| formula | symmetry | method | volume [Å³ per atom] | expt. |
|---|---|---|---|---|
| orthorhombic Co₃GeSi₂ | #19 | r2SCAN | 11.0 | - |
| orthorhombic chromium(IV) fluoride (CrF₄) | #44 | r2SCAN+U | 15.9 | CrF4 (C2/c): volume 12.42 Å³/atom (diffraction) |
| monoclinic Mn₇O₁₂ | #12 | PBE | 11.0 | - |
| monoclinic Hg₄O₂BrF | #5 | r2SCAN+D4 | 20.1 | - |
| tetragonal Co₂FeMn₅As₂ | #131 | r2SCAN | 13.8 | - |
| rhombohedral BC₂N | #160 | r2SCANh | 5.8 | - |
| monoclinic LaCs₂Br₅ | #11 | r2SCAN+rVV10 | 41.4 | - |
| monoclinic diiron trioxide (Fe₂O₃) | #15 | r2SCAN+U | 11.0 | volume 10.07 Å³/atom (293 K, diffraction) |
| tetragonal InLa₂Ge₂ | #127 | PBEsol | 25.3 | - |
| rhombohedral CsPCl₆ | #166 | r2SCAN | 28.8 | - |
| cubic diantimony triselenide (Sb₂Se₃) | #220 | r2SCAN | 35.5 | Sb2Se3 (Pnma): volume 27.09 Å³/atom (diffraction) |
| rhombohedral AgSr₂O₂Br | #166 | r2SCAN+rVV10 | 22.8 | - |
| tetragonal Ir₄ZrCaSi₄ | #123 | r2SCAN | 16.0 | - |
| cubic barium zirconium oxide | #221 | r2SCAN | 14.9 | volume 14.73 Å³/atom (diffraction) |
| monoclinic IrLiK₃O₄ | #15 | r2SCAN | 16.3 | - |
| monoclinic thionyl difluoride (SOF₂) | #4 | r2SCAN+D4 | 15.6 | - |
| monoclinic Co₃Se₄O₁₀Cl₂ | #12 | r2SCAN | 14.8 | - |
| Hf7Ta4Co8 | I4/mmm | r2SCAN | 16.1 | - |
| rutile SnO2 | P42/mnm | r2SCAN | 12.1 | volume 11.92 Å³/atom (diffraction) |
| Na2TiGeO5 | P4/nmm | PBE | 13.1 | volume 13.74 Å³/atom (diffraction) |
| triclinic lithium bisulfate (LiHSO₄) | #1 | r2SCAN+rVV10 | 10.0 | - |
| triclinic Bi₂Pb₅O₈ | #1 | r2SCAN+rVV10 | 19.2 | - |
| Bi2InO3I3 | Pmmn | r2SCAN+rVV10 | 24.4 | - |
| hexagonal RbCsS | #194 | HSEsol | 34.5 | - |
| tetragonal TcFe₂Si | #139 | PBE | 12.0 | - |
| tetragonal CrLaOTe | #129 | r2SCAN | 21.5 | - |
| CsCoH8 | I-4m2 | r2SCAN | 12.9 | - |
| tetragonal Co₂CaAs₂ | #139 | r2SCAN | 16.2 | - |
| orthorhombic strontium niobium oxynitride (SrNbO₂N) | #46 | r2SCAN+rVV10 | 13.3 | - |
| IrIBr2 | C2/m | r2SCAN+rVV10 | 28.3 | - |
| MnV2O6 | I-42d | r2SCAN+U | 23.3 | MnV2O6 (C2/m): volume 11.39 Å³/atom (diffraction) |
| Li2ZrN2 | P-3m1 | r2SCAN | 10.1 | - |